First-principles data

With DFT (r2SCAN), we obtain for a neutral Sn vacancy in CsKZnSn [Ama2] (32-atom cell) an average nearest-neighbor outward relaxation at the defect site of -0.326 Å and a maximum change in position of a host atom of 0.666 Å. With DFT (r2SCAN), we obtain for neutral Mo on the Si site (next to 8 Mo and 2 Si) in Mo₄TaSi₃ [C2/c, no. 15] (cell size N_atoms = 32) an average nearest-neighbor outward relaxation at the defect site of 0.047 Å and a maximum change in position of a host atom of 0.062 Å. Calculations on NiHfGe [Pnma, no. 62] with r2SCAN+rVV10 yield a density of electronic states g(E) within roughly 0.4 eV on either side of the Fermi level of 0.352 states/eV per atom. Calculations on Sn replacing Sb (8-fold site) in USb₂ [P4/nmm, no. 129] (1 of 16 replaced) with DFT (PBEsol) yield a density of electronic states g(E) within roughly 0.4 eV on either side of the Fermi level of 2.172 states/eV per atom, a total spin moment per cell of 0.000 μ_B and a largest on-site spin moment of 1.767 μ_B. Calculations on La2RhPdGe4 [Amm2] with DFT (PBEsol) yield a volume per atom of 20.3 Å³ per atom. With HSEsol, we obtain for a (100) slab of Cu₃Ag₄ [C2/m, no. 12] (9.4 Å slab) a work function of 4.42 eV. Calculations on a (101̄1) slab of Fe₂O₃ [R3̄c, no. 167] (5.8 Å slab) with DFT (PBEsol) yield an average nearest-neighbor distance of 1.811 Å, a geometric slab thickness excluding atomic radii of 5.407 Å and a shortest interatomic contact of 1.763 Å. Calculations on a (100) slab of Mo₃Ta [P4/nmm, no. 129] (9.5 Å slab) with r2SCAN+SOC yield a density of electronic states g(E) within roughly 0.2 eV on either side of the Fermi level of 0.858 states/eV per atom. Calculations on ZnCoRhTi [F4̄3m, no. 216] with HISS yield a calculated electronic band gap of 0.00 eV. Calculations on CrKS₂ [R3m, no. 160] with r2SCAN-L yield a largest on-site spin moment of 2.966 μ_B. Experimentally, CrKS2 (R-3m) has an ordered moment of 3.04 μB (powder, for Cr, neutron diffraction). With hybrid DFT (HSE06), we obtain for a (110) slab of SrSbS₂I [P2₁/m, no. 11] (16.8 Å slab) an ionization potential of 6.39 eV. Calculations on a (112̄0) thin film of PdPtLa₂ (≈8-Å-thick layer, film plane {110} in the underlying cubic frame, outermost La exchanged for Lu) with DFT (r2SCAN) yield a calculated electronic band gap of 0.00 eV. Calculations on a neutral Rh-on-Ta antisite in TaRu2Rh [P4/mmm] (32-atom cell, from the pure elements) with rev-vdW-DF2 (remark: doubtful: it includes the strain energy of another functional's geometry) yield a formation energy E_f of 1.89 eV. With DFT (r2SCAN), we obtain for GaPu₃ [Pm3̄m, no. 221] (remark: not the ground state) a total magnetic moment per atom of 4.39 Bohr magnetons per atom. Calculations on a two-dimensional structure of GeSbTe₃ [P2₁/m, no. 11] (number of layers: 1) with r2SCAN+rVV10 yield a density of electronic states g(E) within roughly 0.2 eV on either side of the Fermi level of 0.486 states/eV per atom. With DFT (PBEsol), we obtain for a (110) slab of Mo₃WTa₂N₄ [P4mm, no. 99] (8.5 Å slab) a work function of 3.77 eV. Calculations on a (010) slab of Ga₂InSb₃ [Cmc2₁, no. 36] (11.4 Å slab) with DFT (r2SCAN) yield a CBM depth below vacuum of 4.15 eV. Calculations on Ge replacing As (next to 4 Al) in Al₃InAs₂Sb₂ [P3m1, no. 156] (1 of 8 replaced) with DFT (r2SCAN) yield a ΔE_sub of 1.25 eV. Calculations on a (0001) slab of AlCu₄ [P3̄m1, no. 164] (20.3 Å slab) with hybrid DFT (HSE06) yield a density of electronic states g(E) within roughly 0.2 eV on either side of the Fermi level of 0.241 states/eV per atom. Calculations on a sheet of Al2S2Se [C2/m] (1 layer) with HSE06+D3 yield an average nearest-neighbor distance of 2.289 Å, a thickness d from the bottommost to the topmost atom of 3.141 Å, a lattice parameter a of 3.542 Å and a lattice constant b of 6.039 Å. With DFT (PBEsol), we obtain for a (001) slab of Sn₄Pt₃ [C2/m, no. 12] (10.8 Å slab) a work function of 4.59 eV. Calculations on Au₃K₂CsSb₂ [R3̄m, no. 166] with SCAN0 yield a calculated largest energy gap near the Fermi level of 2.324 eV and a calculated energy of the lowest unoccupied state relative to the highest occupied state of 2.324 eV. Calculations on Np₄SO₃ [Pm3̄m, no. 221] with SevenNet-l3i5 (machine-learned potential) yield a shear modulus (VRH average) of 30.07 GPa, an E_Hill of 83.28 GPa, a largest normal-mode wavenumber at the simulation cell's Brillouin-zone center of 249.9 cm-1, an alloy formation enthalpy from the Fm3̄m parent compounds NpS and NpO of 464.3 meV per atom, a Hill-averaged Poisson ratio of 0.385 and a polycrystalline longitudinal sound velocity of 3.662 km/s. With DFT (r2SCAN), we obtain for MnCaBaTe₃ [Cmcm, no. 63] (remark: not the ground state) a largest on-site spin moment of 4.457 μ_B.